DFT results

| formula | space group | case | lab value | functional | remark | result |
|---|---|---|---|---|---|---|
| monoclinic K2CaZrO4 | C2/m, no. 12 | - | - | DFT-r2SCAN | - | density 3.77 g/cm3; E_hull (compound itself excluded from the hull) -14 meV atom⁻¹; cohesive energy per atom 5.44 eV/atom |
| monoclinic La3Si2O8Cl | C2/c, no. 15 | - | - | DFT-r2SCAN | - | net magnetization 0.00 μ_B/atom |
| hexagonal SrZnOSe | P63mc, no. 186 | - | - | r²SCAN, of the electrons alone, at long wavelengths | - | index of refraction 2.190; birefringence magnitude 0.232 |
| TaCo2Si2 | I4/mmm | - | - | r²SCAN+rVV10 | - | principal component of the electric field gradient at the tantalum nucleus -3.91 10²¹ V/m²; tantalum quadrupole asymmetry parameter 0.00; max. ν_NQR(¹⁸¹Ta) 64.20 MHz; ¹⁸¹Ta NQCC 299.60 MHz |
| orthorhombic Sr(SCN)2 (strontium thiocyanate) | Pnnm, no. 58 | - | - | DFT-PBEsol | without LO-TO splitting | highest optical phonon frequency at Γ 2105 1/cm |
| tetragonal Li3Ni4FeO8 | I4/mmm, no. 139 | - | - | r²SCAN+U | the magnetic order is undecided | net magnetization 0.44 μ_B/atom |
| Y2Zn3Si | P6/mmm | - | - | r²SCAN+rVV10 | - | maximum directional plasma frequency ωp,max 5.34 eV; plasma frequency spread Δωp (max − min) 1.66 eV |
| trigonal Ba2AsCl | P3m1, no. 156 | - | - | r²SCAN+rVV10 | - | density 4.41 g/cm3; cohesive energy per atom 4.21 eV/atom |
| rhombohedral NaGeBr3 | R-3, no. 148 | - | - | r²SCAN+rVV10 | - | formation energy per atom -1.03 eV/atom |
| trigonal Li3YBi2 | P-3m1, no. 164 | - | - | DFT-HSE06 | - | calculated smallest valence-to-conduction band separation at the same k-point 1.11 eV |
| AuCu3-type LuPt3 | - | - | - | DFT-r2SCAN | - | net magnetization 0.00 μ_B/atom |
| monoclinic GaPO4 (gallium phosphate) | P21/c, no. 14 | - | GaPO4 (quartz type, P3121): refractive index = 1.603 (at 589 nm) | r²SCAN, of the electrons alone, at long wavelengths | - | index of refraction 1.611; birefringence magnitude 0.033 |
| CuAlSn2P4 | I-42m | - | - | DFT-r2SCAN | - | r2SCAN-calculated ε_inf 11.88 |
| orthorhombic Pd2PtSe2Br2 | Immm, no. 71 | - | - | DFT-HSE06 | - | calculated smallest valence-to-conduction band separation at the same k-point 1.42 eV |
| orthorhombic ThH2Br2 | Cmcm, no. 63 | - | - | optB86b-vdW | - | net magnetization 0.00 μ_B/atom |
| monoclinic Ti6C3O4 | C2/m, no. 12 | wavelength: 633, thickness: 10 | - | r²SCAN+rVV10 | - | C* 16; α_sol (flat surface) 50 %; daylight transmittance at a film thickness of 10 nm 50 %; spectral bandwidth of optical hyperbolicity 0.14 eV; polarization-dependent reflectance difference (633 nm) 18 points |
| shandite-type Pd3Pb2S2 | - | - | - | phonons alone in PBEsol, at 300 K | - | 300 K mean free path of conduction electrons 9.3 nm |
| orthorhombic AuCl (gold(I) chloride) | Cmme, no. 67 | - | - | r²SCAN+rVV10 | - | volume 24.3 Å3/atom |
| strontium carbide-II | C2/c, no. 15 | - | - | DFT-r2SCAN | - | net magnetization 0.00 μ_B/atom |
| V3Rh | Pm-3n | - | - | DFT-r2SCAN | - | net magnetization 0.00 μ_B/atom |
| cubic YMgPdSn | F-43m, no. 216 | - | - | DFT-r2SCAN | - | calculated band-gap energy 0.00 eV |
| tetragonal LaZnGaO4 | I-4, no. 82 | - | - | DFT-r2SCAN | - | calculated band-gap energy 3.49 eV |
| NiAs-type titanium monotelluride | P63/mmc, no. 194 | - | volume = 20.34 Å³/atom (diffraction) | DFT-PBE | - | volume 21.4 Å3/atom |
| trigonal K2Al2Sb2O7 | P-3m1, no. 164 | - | - | DFT-r2SCAN | - | net magnetization 0.00 μ_B/atom |